Co5Ru in #10 was studied in PBE, where its minimum nearest-neighbour distance equals 2.469 angstrom.
A sheet of GeSSe5Sn2 in #8 (1 layer thick) was studied in PBEsol+D3(BJ) (remark: doubtful), where its electron affinity χ equals 5.3 eV.
A neutral tantalum-site vacancy (V(Ta)) in GeLiO5Ta in #15 (periodic cell with 32 atoms) was studied in PBEsol, where its average nearest-neighbor outward relaxation at the defect site equals 0.116 angstrom and its largest host-atom relaxation distance equals 0.538 angstrom.
Within r²SCAN, GePd3PtSi3 in #9 is found to have an electronic DOS in a window of about ±0.4 eV centered on the Fermi energy of 0.254 states/eV per atom and a ΔE_mix vs. Cmc21 PtPd3Si4 and Cmc21 PtPd3Ge4 of 13.32 meV per atom.
Within r²SCAN, ordered Li9Si2.5Ge1.5 in #156 (remark: doubtful: it includes the strain energy of another functional's geometry) is found to have an E_form of -0.3 eV/atom.
A (10-10)-oriented surface of In6PSb5 in #164 (film 3.7 angstroms in thickness) was studied in r²SCAN, where its E_vac − E_F equals 4.4 eV.
Within r²SCAN+D3(BJ), a (010)-oriented surface of As2GaIn2Sb in #44 (film 12.9 angstroms in thickness) is found to have an ionisation energy of 4.7 eV.
C2N2NbTa3 in #139 was studied in PBEsol, where its electronic DOS in a window of about ±0.4 eV centered on the Fermi energy equals 0.373 states/eV per atom and its ΔE_mix vs. P4/mmm Nb2CN and P4/mmm Ta2CN equals 2.580 meV per atom.
HfTiO4 in P21/m was studied in optB88-vdW, where its calculated E_g^dir equals 3.608 eV.
Within r²SCAN, a (100)-oriented surface of O6Sr2TiZr in #87 (film 11.4 angstroms in thickness) is found to have an electron affinity χ of 2.9 eV.
As measured, Pb (Fm-3m) has a mean surface energy of 0.56 J/m² (generally measured just below melting point). Within LDA, the (0001) surface of hcp Pb in P63/mmc (14.6 Å film) is found to have a surface energy of 0.5 J m⁻².
Ba2TiSnO6 in P4/mmm was studied in r²SCAN, where its calculated band-gap energy equals 2.2 eV.
A (11-20)-oriented surface of Al6CoNiRu in #156 (film 4.0 angstroms in thickness) was studied in PBEsol, where its E_vac − E_F equals 4.4 eV.
Within PBE, AsO5Ta in #62 is found to have an atomic volume of 16 Å3/atom.
Within PBE+D3(BJ), Cl2F2KRb3 in #6 (remark: doubtful: the cell and its end members may not have kept one structure) is found to have a ΔE_mix vs. Pma2 Rb2FCl and Pma2 K2FCl of 12.15 meV per atom.
In experiments on Ag3Sn (Pmmn), the formation enthalpy is -16.8 kJ/mol (298 K). Within PET-OMAD-S (machine-learned potential), Ag3Sn in #59 is found to have an E_form of 0.0 eV/atom.
Indium at the cadmium position (In(Cd)) (next to 6 S) in ordered CdS0.75Te0.25 in #166 (1 of 16 replaced) was studied in r²SCAN+D3(BJ), where its electronic DOS in a window of about ±0.4 eV centered on the Fermi energy equals 0.102 states/eV per atom.
Experiment gives ZrO2 (Pca21) a = 5.26, b = 5.068, c = 5.077 Å (diffraction, on the paper's own axes). Experiment gives ZrO2 (baddeleyite, P21/c) a density of 5.69 g/cm³ (pigment, specific gravity). Within PBEsol, ZrO2 in Pca21 is found to have an a-axis length of 5.257 angstrom, a b of 5.050 angstrom, a unit-cell parameter c of 5.070 angstrom, a mass density of 6.081 g/cc, an average nearest-neighbor distance of 2.066 angstrom and a Zr–neighbour distance averaged over the 7 closest atoms of 2.155 angstrom.
Mo3S5Se in #8 was studied in PBE+D3(BJ), where its average interlayer spacing equals 6.052 angstrom.
Experiment gives FePS3 (layered van der Waals crystal, C2/m) a work function of 4.9 eV ((001) face, UPS). Within rev-vdW-DF2, a sheet of iron phosphorus trisulfide (FePS3) in #12 (2 ML) is found to have an E_vac − E_F of 5.4 eV.
A (10-10)-oriented surface of ordered PbS0.5Se0.5 in #166 (film 6.1 angstroms in thickness) was studied in PET-OMAD-S (machine-learned potential), where its surface energy equals 0.5 J m⁻².
The (101) surface of Zr4AuP in P4/mcc (4.1 Å film) was studied in PBE (remark: doubtful: it includes the strain energy of another functional's geometry), where its surface energy equals 1.6 J m⁻².
Within PBEsol, the (010) surface of Sn2Ge3SeTe4 in Cm (6.3 Å film) is found to have a surface energy of 0.4 J m⁻².
Within PBEsol, a (001)-oriented surface of ordered Ge0.25Si0.75 in #10 (H-capped slab of thickness 13.4 Å) is found to have an electron affinity χ of 3.8 eV.
In experiments on bulk W0.5Mo0.5Se2 (alloy, P63/mmc), the smallest direct gap is 1.6 eV (80 K, reflectance). Within LDA, a sheet of ordered W0.5Mo0.5Se2 in #51 (1 layer thick) is found to have a calculated E_g^dir of 1.591 eV.
The (100) surface of β-tin-type InSb in I-4m2 (11.6 Å film) was studied in PBEsol, where its average nearest-neighbor distance equals 3.013 angstrom, its vertical distance between the film's topmost and bottommost nuclei equals 9.342 angstrom and its minimum nearest-neighbour distance equals 2.993 angstrom.
Within PBEsol, TaNbO5 in P21/m is found to have an atomic volume of 14 Å3/atom.
SSb2Te2 in #160 was studied in r²SCAN+rVV10, where its calculated E_g^dir equals 0.518 eV.
Within PBE, a (0001) film of bismuth (Bi) (≈8 Å thick, Bi → In substitution at the outermost Bi sites) is found to have an E_vac − E_F of 3.7 eV.
Within PBE+D3(BJ), a neutral phosphorus-site vacancy (V(P)) (site 2 of 4) in Al7As3P4 in #160 (relative to the pure elements, supercell of 42 atoms) (remark: doubtful: it includes the strain energy of another functional's geometry) is found to have a formation enthalpy of 4.3 eV.
Germanium at the silicon position (Ge(Si)) in B20 nickel monosilicide in #198 (dopant: Ge, 12.5%) was studied in PBE, where its electronic DOS in a window of about ±0.4 eV centered on the Fermi energy equals 0.372 states/eV per atom.
A sheet of SSeSn in #186 (2 ML) was studied in LDA, where its calculated E_g^dir equals 0.949 eV.